Within HISS, GdIr3Pt2 (Cmmm) is found to have a calculated band gap of 0.00 eV. InAlB₂As₄ (Pmm2) was studied in AM05, where its calculated band gap equals 0.25 eV. Within DFT-PBEsol, Al3PSb2 (Imm2) (+1.5% biaxial strain in the (001) plane) is found to have a calculated band gap of 0.76 eV. Within M08-SO, Ag2ZrCl6 (R-3) (-1% biaxial strain in the (0001) plane) is found to have a calculated band gap of 6.90 eV. Within MVS, HfSeH₂ (Pmn2₁) (uniaxial [100] strain of -2%) is found to have a calculated band gap of 0.66 eV. CdZn₃S₄ (Amm2) (constrained to the MgZn₃S₄ lattice) was studied in hybrid DFT (HSE06), where its calculated band gap equals 2.97 eV. Experimentally, Cd0.25Zn0.75S (alloy, P63mc) has a band gap of 3.2 eV (film, optical absorption). Within hybrid DFT (HSE06), VIrNi (P63/mmc) is found to have a calculated band gap of 0.00 eV. Rh2CdPb3 (Fmmm) was studied in DFT (r2SCAN), where its calculated band gap equals 0.00 eV.